First-principles data

Calculations on Eu5Zn2Ga7 (Cmcm) with PBE+U yield an average volume per atom of 24.1 A^3/atom.
With PBEsol, we obtain for BaZnOS (Cmcm) (+3.6% (100) biaxial strain) a lattice parameter a of 3.843 Å, a b-axis length of 13.24 Å, a unit-cell edge length c of 6.281 Å, a density of 5.212 g/cm³, a mean nearest-neighbour (NN) spacing of 2.299 Å and a minimum first-shell coordination distance d_min of S of 2.306 Å. In experiments on BaZnOS (Cmcm), a = 3.962, b = 12.854, c = 6.117 Å (240 K, diffraction, on the paper's own axes).
Calculations on MoIrSi (F-43m) with r²SCAN (remark: without LO-TO splitting) yield a maximum zone-center phonon frequency (no LO-TO splitting) of 291 cm^-1.
Calculations on Ruddlesden-Popper Ba2SnO4 (I4/mmm) with vdW-DF-C09 yield a softest optical mode frequency at q = 0 (negative if unstable) of 94.29 cm^-1.